First-principles data

At the PBE level, Sc2InGaO6 [Cm] (+1.5% uniaxial strain along [010]) shows an E_strained − E_unstrained of 1.607 meV/atom and a longitudinal stress in uniaxial tension (+) or compression (−) of 2.765 GPa.

According to PBE, AlNTi [P31m, no. 157] has a length of lattice vector a of 5.072 Å, a unit-cell parameter c of 4.752 Å, a density of 4.182 g/cm^3 and a mean nearest-neighbor separation of 2.042 Å.

At the SevenNet-l3i5 (machine-learned potential) level, Hg2Mg2S3Se [P3m1, no. 156] shows an atomic volume of 26.1 Å³ per atom.

At the PBEsol level, GeIr3LaSi [P63/mmc, no. 194] shows an E_form of -0.80 eV per atom.

At the GFN1-xTB (tight binding) level, willemite-II Si3N4 [I-43d] (+1.6% uniaxial strain along [001]) shows an E_strained − E_unstrained of 1.627 meV/atom and a longitudinal stress in uniaxial tension (+) or compression (−) of 3.168 GPa.

At the PBE level, Al2AsP [P3m1, no. 156] ((10-10)-plane biaxial strain: -1.5%) shows a unit-cell parameter c of 6.414 Å, a density of 3.058 g/cm^3, a mean nearest-neighbor separation of 2.392 Å, a shortest bond length from As to its first coordination sphere of 2.434 Å, a longest As–neighbour distance in the first coordination sphere of 2.459 Å and an out-of-plane strain normal to (10-10) of 0.985 %.

According to PBEsol, HgS2Se2SnZn [C2, no. 5] has an E_form of -0.40 eV per atom.

Experiment gives NiSi (Pnma) a = 5.173, b = 3.338, c = 5.605 Å (diffraction, on the paper's own axes). Experiment gives unstrained NiSi (B31 (MnP type), Pnma) a density of 5.86 g/cm³. According to PBE, MnP-type NiSi [Pnma] (+2.4% biaxial strain in the (100) plane) has a length of lattice vector a of 5.056 Å, a length of lattice vector b of 3.471 Å, a unit-cell parameter c of 5.738 Å, a density of 5.725 g/cm^3, a mean nearest-neighbor separation of 2.299 Å and a shortest bond length from Si to its first coordination sphere of 2.299 Å.

According to PBEsol, B4Cr4FeMn [P4/m, no. 83] (uniaxially strained by +1.5% along [001], zero transverse strain) has a mean nearest-neighbor separation of 2.028 Å, a shortest bond length from B to its first coordination sphere of 1.806 Å and a longest B–neighbour distance in the first coordination sphere of 1.806 Å.

At the r2SCAN+D3(BJ) level, AsO4P [Pnma, no. 62] ((100)-plane biaxial strain: -2%) shows a directionally averaged hole effective mass (harmonic mean) of 3.493 m0, an E_strained − E_unstrained of 5.730 meV/atom and a mean in-plane stress σ∥ (positive = tensile) of -3.438 GPa.

At the r²SCAN level, W3Ti4MoSi8 [Pm] (-0.8% biaxial strain in the (010) plane) shows a length of lattice vector a of 5.997 Å, a length of lattice vector b of 3.955 Å, a unit-cell parameter c of 9.600 Å, a density of 7.756 g/cm^3, a mean nearest-neighbor separation of 2.486 Å and a shortest bond length from W to its first coordination sphere of 2.463 Å.

According to PBEsol, In3Al2As5 [I-4m2] has an effective mass of electrons of 0.03 m0.